DFT results

[PBEsol] MgPbSe₂Sn₃Te₃ (space group Amm2, No. 38), (001) in-plane biaxial strain of +0.5%: volume = 28.9 Å³ per atom
[optB88-vdW] Hg₂MgTe₄Zn (space group Pmm2, No. 25), [001] axis strained uniaxially by -3%: volume = 34.2 Å³ per atom
[optPBE-vdW] SSn (space group Pm3̄m, No. 221): volume = 23.1 Å³ per atom [experimental value: SSn (Pnma): volume 24.31 Å³/atom (diffraction)]
[SevenNet-l3i5 (machine-learned potential)] NaYbF3 (space group Pm-3m): volume = 16.7 Å³ per atom
[r2SCAN] CSi₄Sn₃ (space group Cm, No. 8), pressure: 1 GPa: volume = 21.5 Å³ per atom
[r2SCAN] HgGa2SSe3 (space group P1): volume = 25.4 Å³ per atom
[rigid-ion Morse (force field)] Mg₈O₁₆Si₃Ti (space group Pm, No. 6): volume = 10.8 Å³ per atom
[PET-OMat-S (machine-learned potential)] Ag₃Cu₃Sn₂ (space group R3m, No. 160), pressure: 1.5 GPa: volume = 16.8 Å³ per atom